DFT results

When In3GaP2As2 (Cm) is calculated with PBE+D3(BJ), the computed band gap is 0.23 eV.
We ran vdW-DF-cx on HfZrCN (Cm) (+0.8% uniaxial strain along [100]) and found that its computed band gap is 0.00 eV.
We ran HSE06 on CuAu-ordered GaAlN2 and found that its computed band gap is 4.18 eV.
When H4CoO2BrCl (Cm) (magnetic ordering: ferromagnetic) is calculated with PBE, the computed band gap is 0.59 eV.
When 4H-ZnS (relaxed from P63mc) is calculated with HSE06, the computed band gap is 3.27 eV. In the lab, it shows a band gap of 3.85 eV (4H).
We ran PBEsol on CaCu5-type LaNi5 (P6/mmm) ((11-20) in-plane biaxial strain of -1.5%) and found that its computed band gap is 0.00 eV. In the lab, unstrained LaNi5 (P6/mmm) shows a band gap of 0 eV (a metal, no gap).
When GaAl2As3 (I-4m2) is calculated with TASK, the computed band gap is 2.37 eV.
We ran rSCAN on Zr4AlCd (P-6m2) and found that its computed band gap is 0.00 eV.